DFT results

MACE-MPA-0+D3(BJ) (machine-learned potential) predicts that AlGa2N3(110) (space group C2221, No. 20) (4.2 Å thick layer) has an E_surf of 3.11 J m⁻².
DFT-HSE06 predicts that a neutral Ga-on-In antisite defect (Ga_{In}) in AsGaInSb (space group P-4m2, No. 115) (relative to the pure elements, supercell of 32 atoms) (remark: doubtful: it includes the strain energy of another functional's geometry) has an E_form of -0.09 eV.
r2SCAN+D3(BJ)-ATM+SOC gives I at the Te position (I_{Te}) (4-fold site) in Hf3PTe3 (space group P21/m, No. 11) (1 in every 12 substituted) (remark: doubtful: it includes the strain energy of another functional's geometry) a substitution energy E_sub of 0.18 eV.
DFT-r2SCAN predicts that B3CFeMn3 (space group Pm, No. 6) has a volume of 8.4 Å³/atom.
r2SCAN+rVV10 gives In2SeTe (space group P2/m, No. 10) (remark: doubtful: it includes the strain energy of another functional's geometry) a mixing enthalpy with respect to R-3m InTe and R-3m InSe of 9.668 meV per atom.
rVV10 predicts that SeTe3Zr2 (space group P-3m1, No. 164) has an E_form of -0.95 eV atom⁻¹.
PBEsol0 gives S at the O position (S_{O}) (next to 1 Ga and 2 Ta) in wolframite-type GaO4Ta (12.5% S doping) a calculated largest energy gap near the Fermi level of 3.703 eV and a calculated energy of the lowest unoccupied state relative to the highest occupied state of 3.703 eV. In experiments on undoped GaO4Ta (P2/c), the band gap is 4.61 eV (powder, diffuse reflectance).
DFT-r2SCAN gives Rh at the Cu position (Rh_{Cu}) in delafossite CuO2Sc (space group R-3m, No. 166) (1 in every 13 substituted) (remark: doubtful) a net spin magnetic moment per cell of 0.000 μ_B and a largest on-site spin moment of 0.000 μ_B.
DFT (LDA) gives a neutral missing H atom (Va_{H}) in a sheet of HSe2V (48-atom supercell) (remark: doubtful) a calculated largest energy gap near the Fermi level of 0.699 eV.
SG4 predicts that a neutral Sr vacancy in SrCo3B2 (space group P6/mmm) (36-atom cell) has a density of electronic states g(E) within roughly 0.4 eV on either side of the Fermi level of 0.650 states/eV per atom.
DFT-HSE06 predicts that In6PtSr2(0001) (space group P-3m1, No. 164) (12.6 Å thick layer) has a calculated band gap of 0.00 eV.
DFT-PBEsol gives the (11-20) surface of MgZn3Se3Te (space group R3m) (6.2 Å film) an ionization potential (IP) of 5.60 eV.